DFT results

At the DFT (PBE) level, rocksalt zirconium(III) nitride shows a c44 of 120.6 GPa, a VRH Poisson's ratio of 0.248, a longitudinal sound speed in the polycrystalline material of 7.928 km/s, a polycrystalline shear wave velocity of 4.588 km/s and a Debye temperature from elastic constants of 659.7 K. As measured, it has a C44 of 138 GPa (295 K, neutron scattering), a Poisson's ratio of 0.25 and a Debye temperature of 515 K (B1, calorimetric, computed per mole of metal atoms only, low-temperature specific heat).
At the MACE-MPA-0 (machine-learned potential) level, tetragonal Co2IrTi in #123 shows a c44 of 143.0 GPa, a VRH Poisson's ratio of 0.292, a longitudinal sound speed in the polycrystalline material of 5.406 km/s, a polycrystalline shear wave velocity of 2.929 km/s and a Debye temperature from elastic constants of 416.8 K.
At the PET-OMat-S (machine-learned potential) level, tetragonal AlCoIrTa in #99 shows a c44 of 107.1 GPa, a VRH Poisson's ratio of 0.309, a longitudinal sound speed in the polycrystalline material of 4.989 km/s, a polycrystalline shear wave velocity of 2.621 km/s and a Debye temperature from elastic constants of 362.4 K.
According to PET-OMAD-S+D3(BJ) (machine-learned potential), trigonal SbI3 (antimony(III) iodide) in #162 has a c44 of 8.26 GPa and a VRH Poisson's ratio of 0.293.
At the GFN1-xTB (tight binding) level, trigonal Bi2TeSe in #156 shows a c44 of 24.29 GPa.
At the DFT-LDA level, cubic PbKCl3 in #221 shows a c44 of 2.65 GPa, a VRH Poisson's ratio of 0.355, a longitudinal sound speed in the polycrystalline material of 3.391 km/s, a polycrystalline shear wave velocity of 1.607 km/s and a Debye temperature from elastic constants of 167.7 K.
At the PET-OMat-S (machine-learned potential) level, tetragonal CdSnN2 (cadmium tin nitride) in #115 (on the lattice of ZnSnN2) shows a c44 of 48.94 GPa, a VRH Poisson's ratio of 0.425, a longitudinal sound speed in the polycrystalline material of 5.830 km/s, a polycrystalline shear wave velocity of 2.110 km/s and a Debye temperature from elastic constants of 296.7 K.
At the SevenNet-l3i5 (machine-learned potential) level, rhombohedral AlInO3 in #155 shows a c44 of 77.98 GPa, a VRH Poisson's ratio of 0.307, a longitudinal sound speed in the polycrystalline material of 7.215 km/s, a polycrystalline shear wave velocity of 3.808 km/s and a Debye temperature from elastic constants of 571.6 K.
According to PET-OMat-S (machine-learned potential), Ni7Sn4 in P-6m2 has a c44 of 32.23 GPa.
At the PET-OMat-S (machine-learned potential) level, V2Nb3Ta2C7 in R3m shows a c44 of 205.2 GPa, a VRH Poisson's ratio of 0.245, a longitudinal sound speed in the polycrystalline material of 7.585 km/s, a polycrystalline shear wave velocity of 4.410 km/s and a Debye temperature from elastic constants of 660.9 K.
At the PBE+D3(BJ) level, hexagonal AlBNAs in #187 (remark: doubtful) shows a c44 of 10.66 GPa and a VRH Poisson's ratio of 0.245.
At the EAM (force field) level, tetragonal Co6PtFe in #123 shows a c44 of 99.40 GPa.
At the MACE-MPA-0 (machine-learned potential) level, tetragonal GaInK2Se4 in #121 shows a c44 of 3.98 GPa, a VRH Poisson's ratio of 0.305, a longitudinal sound speed in the polycrystalline material of 2.652 km/s, a polycrystalline shear wave velocity of 1.404 km/s and a Debye temperature from elastic constants of 152.1 K.
According to MACE-MPA-0 (machine-learned potential), tetragonal BiCa4As in #107 has a c44 of 22.30 GPa, a VRH Poisson's ratio of 0.200, a longitudinal sound speed in the polycrystalline material of 4.011 km/s, a polycrystalline shear wave velocity of 2.458 km/s and a Debye temperature from elastic constants of 257.8 K.
At the DFT (PBEsol) level, rhombohedral SbGaS3 in #161 (at 0.5 GPa) shows a c44 of 1.75 GPa.
According to PET-MAD-S 1.6 (machine-learned potential), tetragonal In2LuGe in #123 has a c44 of 24.33 GPa, a VRH Poisson's ratio of 0.313, a longitudinal sound speed in the polycrystalline material of 3.438 km/s, a polycrystalline shear wave velocity of 1.795 km/s and a Debye temperature from elastic constants of 213.7 K.